First-principles data

crystal & space group & system & functional & remark & result & lab value \\
\hline
Th3Ge2 & P4/mbm, No. 127 & - & r²SCAN & - & highest mode slope 6.2 cm-1/GPa; highest mode Gruneisen parameter 3.13; least Gruneisen parameter of modes from 50 cm-1 -0.3; bulk modulus 86 GPa & - \\
alpha-MnTe & P6_3/mmc, No. 194 & - & r²SCAN+rVV10 & without LO-TO splitting & highest zone-center phonon frequency 184 cm-1 & MnTe (F-43m): highest zone-centre phonon 190 cm⁻¹ (film, 17 K, Raman scattering) \\
InF2 & C2/m, No. 12 & - & r²SCAN & without LO-TO splitting & highest zone-center phonon frequency 407 cm-1 & - \\
BaBOF3 & P21/c & at 300 K & r²SCAN & - & median free path (heat carriers) 4.2 nm; median speed (heat carriers) 2.2 km/s; median lifetime (heat carriers) 2.6 ps & - \\
SrYCuSeS2 & Cmcm, No. 63 & - & r²SCAN & - & highest polar longitudinal frequency 305 cm-1 & - \\
Ni3Sn4 & R-3m & - & r²SCAN & - & percent change of axes for 1 percent of volume (a) 0.32; percent change of axes for 1 percent of volume (c) 0.35 & - \\
Cu2CdGeSe2S2 & Fmm2, No. 42 & electrons as charge carriers & r²SCAN + spin-orbit coupling & The undoped crystal's own electrons and holes change the coefficient by 10 μV/K or more up to 10¹⁸ per cm³ at 600 K and up to 10¹⁹ at 900 K, and the second set's often at heavier doping and lower temperature too. Those values hang on the gap, and on giving electrons and holes the same relaxation time. r2SCAN usually makes a gap too narrow. HSE06 gives these bands a gap of 1.19 eV & highest power factor over relaxation time (300 K) 2.8 ×10¹⁰ W/(m K² s); highest power factor over relaxation time (600 K) 9.5 ×10¹⁰ W/(m K² s); highest power factor over relaxation time (900 K) 19 ×10¹⁰ W/(m K² s) & - \\
Ba2CrS4 & Pnma, No. 62 & - & r²SCAN+rVV10 and HSE06 & - & highest polar longitudinal frequency 487 cm-1 & - \\
RhAsS4 & C2/m, No. 12 & p-type carriers & HSE06 + spin-orbit coupling & - & Seebeck coefficient at 600 K (doping 1e+18 per cm³) 698 μV/K; Seebeck coefficient at 600 K (doping 1e+19 per cm³) 500 μV/K; Seebeck coefficient at 600 K (doping 1e+20 per cm³) 304 μV/K; Seebeck coefficient at 600 K (doping 1e+21 per cm³) 131 μV/K & - \\
Ti2Ni2AlSb & I-42d, No. 122 & - & r²SCAN & - & rms displacement at 298 K (Sb, c) 0.064 Å; rms displacement at 298 K (Sb, perpendicular to c) 0.061 Å & - \\
AgZn2InTe4 & I-42m & - & r²SCAN+rVV10 and r²SCAN & - & elastic constant (C11) 63.5 GPa; elastic constant (C12) 40.4 GPa; elastic constant (C13) 41.2 GPa; elastic constant (C33) 64.7 GPa; elastic constant (C44) 25.0 GPa; elastic constant (C66) 25.3 GPa & - \\
BaU2O7 & I4_1/amd, No. 141 & p-type carriers & r²SCAN + spin-orbit coupling & The holes are so heavy that they may hop rather than move in bands, which the calculation assumes & Seebeck coefficient at 900 K (doping 1e+18 per cm³) 850 μV/K; Seebeck coefficient at 900 K (doping 1e+19 per cm³) 652 μV/K; Seebeck coefficient at 900 K (doping 1e+20 per cm³) 453 μV/K; Seebeck coefficient at 900 K (doping 1e+21 per cm³) 253 μV/K & - \\
CaScIrO6 & P-31c & at 300 K & r²SCAN & - & lattice thermal conductivity within one 100 nm grain (a) 3.6 W/(m K); lattice thermal conductivity within one 100 nm grain (b) 3.6 W/(m K); lattice thermal conductivity within one 100 nm grain (c) 2.2 W/(m K) & - \\
HfAl4C4 & P-3m1, No. 164 & - & r²SCAN & - & thermal expansion at 300 K (a) 4.7 ppm/K; thermal expansion at 300 K (b) 4.7 ppm/K; thermal expansion at 300 K (c) 8.1 ppm/K & - \\
Ag2BiAlS4 & Pmn21 & - & r²SCAN & - & mean longitudinal polar phonon 30 meV & - \\
BaAgNbS4 & P21/m & electrons & HSE06 + spin-orbit coupling & - & Seebeck coefficient at 300 K (doping 1e+18 per cm³) -719 μV/K; Seebeck coefficient at 300 K (doping 1e+19 per cm³) -520 μV/K; Seebeck coefficient at 300 K (doping 1e+20 per cm³) -325 μV/K; Seebeck coefficient at 300 K (doping 1e+21 per cm³) -146 μV/K & - \\